DFT results

r²SCAN run on ordered InTe0.5Se0.5 (space group #166), P_Se, 14.3% P doping finished: density of electronic states g(E) within roughly 0.4 eV on either side of the Fermi level = 0.425 states/eV per atom
vdW-DF2 run on CaLaP2Pd5 (space group #123) finished: density of electronic states g(E) within roughly 0.4 eV on either side of the Fermi level = 0.267 states/eV per atom
HSEsol run on NiRu2 (space group #63), Au_Ni, 1 of 12 replaced finished: density of electronic states g(E) within roughly 0.4 eV on either side of the Fermi level = 0.826 states/eV per atom
HISS run on CoHfSi (space group #62), Al_Co, 25% Al doping finished: density of electronic states g(E) within roughly 0.4 eV on either side of the Fermi level = 0.269 states/eV per atom
HISS run on Al4CuRh3 (space group #47), V_Al^{0} (next to 8 Rh), 32-site supercell finished: density of electronic states g(E) within roughly 0.4 eV on either side of the Fermi level = 0.285 states/eV per atom
r²SCAN run on Ag2Pd9Sc (space group #123), Ag_Pd^{0} (site 1 of 4), 24-site supercell finished: density of electronic states g(E) within roughly 0.4 eV on either side of the Fermi level = 0.721 states/eV per atom
PBEsol run on SbSiTe2Y4 (space group #10) finished: density of electronic states g(E) within roughly 0.4 eV on either side of the Fermi level = 0.287 states/eV per atom, Hill-averaged shear modulus GH = 39.77 GPa, VRH Young's modulus = 99.43 GPa, Hill-averaged Poisson ratio = 0.250
SCAN+rVV10 run on D019 InTi3 (space group #194), W_Ti, 1 of 18 replaced finished: density of electronic states g(E) within roughly 0.4 eV on either side of the Fermi level = 1.151 states/eV per atom
HSE06 run on GaHf4N2Zn (space group #187) finished: density of electronic states g(E) within roughly 0.4 eV on either side of the Fermi level = 0.247 states/eV per atom
PBEsol run on Ga4NP2Sb (space group #25) finished: density of electronic states g(E) within roughly 0.4 eV on either side of the Fermi level = 0.179 states/eV per atom
LAK run on NbSi4Ti2V (space group #47), Pb_Ti (next to 4 Nb and 8 Si), 25% Pb doping finished: density of electronic states g(E) within roughly 0.4 eV on either side of the Fermi level = 0.494 states/eV per atom
SCAN+rVV10 run on Cu5MgSc4 (space group #123) finished: density of electronic states g(E) within roughly 0.4 eV on either side of the Fermi level = 0.629 states/eV per atom
HSE06 run on Rh7Ru5 (space group #10) finished: density of electronic states g(E) within roughly 0.4 eV on either side of the Fermi level = 0.764 states/eV per atom
r²SCAN run on La2Ru2Zn (space group #12) finished: density of electronic states g(E) within roughly 0.4 eV on either side of the Fermi level = 0.678 states/eV per atom
MS-PBEl run on AgAu2Pd7Sn2 (space group #8) finished: density of electronic states g(E) within roughly 0.4 eV on either side of the Fermi level = 0.445 states/eV per atom
r²SCAN run on VMnIr2 (space group P4/mmm), Ni substituting for Ir, 1 in 16 (remark: doubtful) finished: density of electronic states g(E) within roughly 0.4 eV on either side of the Fermi level = 0.822 states/eV per atom, spin polarisation of the electronic states near the Fermi level = -32.45 %, total magnetization of the cell = 15.35 μB, largest atomic spin magnetic moment = 3.235 μB
vdW-DF-C09 run on AlAuNb (space group #194), V_Au^{0}, 36-site supercell finished: density of electronic states g(E) within roughly 0.4 eV on either side of the Fermi level = 0.792 states/eV per atom
r²SCAN run on Fe3S4 (space group C2/m) finished: density of electronic states g(E) within roughly 0.4 eV on either side of the Fermi level = 0.472 states/eV per atom, spin polarisation of the electronic states near the Fermi level = -0.47 %, largest atomic spin magnetic moment = 1.666 μB; vs experimental value: Fe3S4 (Fd-3m): ordered moment = 3 μB (for Fe, 10 K, neutron powder diffraction)
SCAN+rVV10 run on Al8Cu4La (space group #71), Al_i^{0}, 26-site supercell finished: density of electronic states g(E) within roughly 0.4 eV on either side of the Fermi level = 0.340 states/eV per atom
HISS run on Au3In4 (space group C2/m) finished: density of electronic states g(E) within roughly 0.4 eV on either side of the Fermi level = 0.301 states/eV per atom
HISS run on Al2CuNi3 (space group #65), V_Ni^{0} (next to 4 Al, 4 Cu and 4 Ni), 36-site supercell finished: density of electronic states g(E) within roughly 0.4 eV on either side of the Fermi level = 0.273 states/eV per atom
HSE06 run on Ba2MoO4 (space group #139), V_Mo^{0}, 35-site supercell finished: density of electronic states g(E) within roughly 0.4 eV on either side of the Fermi level = 0.230 states/eV per atom
r2SCAN+rVV10 run on MgCu2In (space group P63/mmc), Au substituting for Cu, 1 in 12 finished: density of electronic states g(E) within roughly 0.4 eV on either side of the Fermi level = 0.263 states/eV per atom
optB88-vdW run on GaPt6Ta (space group #123) finished: density of electronic states g(E) within roughly 0.4 eV on either side of the Fermi level = 0.324 states/eV per atom
HSE06 run on Bi2TiZr6 (space group #157), V_Bi^{0}, 27-site supercell (remark: doubtful: the average over energy may be far from the value at the Fermi level itself, and can even change the other way) finished: density of electronic states g(E) within roughly 0.4 eV on either side of the Fermi level = 0.583 states/eV per atom
vdW-DF2 run on ordered MgIn4.5Ga0.5 (space group #123), Sn_In (site 1 of 4), 5.56% Sn doping finished: density of electronic states g(E) within roughly 0.4 eV on either side of the Fermi level = 0.436 states/eV per atom
AM05 run on MgAg2AsS4 (space group I-4) finished: density of electronic states g(E) within roughly 0.4 eV on either side of the Fermi level = 0.309 states/eV per atom
HSE06 run on Ta2TiW3 (space group #123) finished: density of electronic states g(E) within roughly 0.4 eV on either side of the Fermi level = 0.881 states/eV per atom
r2SCAN+SOC run on Rh9Sc2W (space group #123) finished: density of electronic states g(E) within roughly 0.4 eV on either side of the Fermi level = 0.819 states/eV per atom
PBEsol run on In2LaSn (space group #123) finished: density of electronic states g(E) within roughly 0.4 eV on either side of the Fermi level = 0.504 states/eV per atom
PBEsol run on Au2Si2Y (space group #139), In_Si, 1 of 10 replaced finished: density of electronic states g(E) within roughly 0.4 eV on either side of the Fermi level = 0.262 states/eV per atom
LDA run on FePt2Zr5 (space group #55) finished: density of electronic states g(E) within roughly 0.4 eV on either side of the Fermi level = 0.968 states/eV per atom